## α-quartz germania [P3221], P = 4.5 GPa
DFT (PBEsol) results
mean atomic volume: 12.3 Å³/atom
measured: GeO2 (P3221) at ambient pressure: volume 13.53 Å³/atom (diffraction)

## PtPdNi2 [C2/m]
WC results
mean density of states in a window of roughly ±0.2 eV centred on EF: 1.466 states/eV per atom
average vF: 2.616 10⁵ m/s
degree of spin polarisation around EF: -70.56 %
largest local spin magnetic moment μ_spin: 0.830 μ_B

## GeZr3O8 [P-4m2], cell parameters taken from HfZr3O8
DFT (PBE) results
calculated energy band gap: 0.70 eV

## SnWO5 [I4mm]
DFT (PBE) results
remark: doubtful: it includes the strain energy of another functional's geometry
formation energy per atom: -1.63 eV/atom

## Sc5B2N7 [R3m]
DFT (PBEsol) results
hole effective mass (harmonic mean over directions): 4.615 m_0

## Nb2W5 [C2/m], -1% uniaxial strain along [100]
DFT (PBEsol) results
mean atomic volume: 16.0 Å³/atom

## Ge5Si7 [Cm]
PET-MAD-S 1.6 (machine-learned potential) results
lowest zone-center optical phonon frequency (negative if imaginary): 69.81 cm^-1

## ScBi2FeO6 [R3], -1.2% biaxial strain in the (0001) plane
PET-OMat-S (machine-learned potential) results
ΔE vs. the undeformed cell: 3.364 meV/atom
average in-plane stress (tensile positive): -3.406 GPa

## ScIn2GaO6 [R3], under uniaxial strain of -1.6% in the [11-20] direction
MACE-MPA-0+D3(BJ) (machine-learned potential) results
mean atomic volume: 11.8 Å³/atom

## HfZr3O8 [Pm], +2.4% equibiaxial strain in (001)
MACE-MPA-0+D3(BJ) (machine-learned potential) results
mean atomic volume: 12.4 Å³/atom

## Sc2AlN3 [I4/mmm]
PET-OMat-S (machine-learned potential) results
lowest zone-center optical phonon frequency (negative if imaginary): 42.32 cm^-1

## Ta2MoCd [Fm-3m]
DFT (PBE) results
remark: doubtful
DOS(EF): 0.183 states/eV per atom
average vF: 2.256 10⁵ m/s

## ScInSi2O7 [C2], -1% equibiaxial strain in (010)
r2SCAN+rVV10 results
hole effective mass (harmonic mean over directions): 2.274 m_0

## GeC3 [Imm2]
r2SCAN+rVV10 results
calculated energy band gap: 0.47 eV

## MoRu [P-6m2], +1% uniaxial strain along [11-20]
DFT (r2SCAN) results
mean density of states in a window of roughly ±0.2 eV centred on EF: 0.841 states/eV per atom
average vF: 5.222 10⁵ m/s

## EuCo4C4 [P42/nmc]
PBE+U results
formation energy per atom: 0.33 eV/atom

## GaAlPSb [Pmm2], ε_biax = +2% in the (010) plane, all other strains zero
DFT (LDA) results
remark: doubtful: the gap is so narrow that the bands may be crossed or inverted
calculated Eg (direct): 0.225 eV

## CaSnTi2O6 [Pmm2]
DFT (PBEsol) results
mean atomic volume: 12.9 Å³/atom

## Th2N2Se [I4/mmm]
DFT (PBEsol) results
formation energy per atom: -1.95 eV/atom

## wurtzite mercuric telluride, ε_biax = +2.4% in the (11-20) plane, all other strains zero
DFT (PBE) results
remark: without LO-TO splitting
highest-frequency Γ mode without LO–TO splitting: 112 cm^-1
measured: HgTe (zinc blende, F-43m): highest zone-centre phonon 116 cm⁻¹ (film, 1.5 K, resonant Raman scattering)

## bcc gold
DFT (PBE) results
mean atomic volume: 18.0 Å³/atom
measured: Au (Fm-3m): volume 16.88 Å³/atom (293 K, diffraction)

## body-centered cubic magnesium metal
DFT (PBE) results
mean atomic volume: 22.8 Å³/atom
measured: Mg (P63/mmc): volume 23.24 Å³/atom (diffraction)

## SnGeTe2, sheet
DFT (PBEsol) results
calculated Eg (direct): 0.736 eV

## KBiSn2O6 [Amm2], +2% axial strain along [010] at fixed cross-section
DFT (LDA) results
hole effective mass (harmonic mean over directions): 1.661 m_0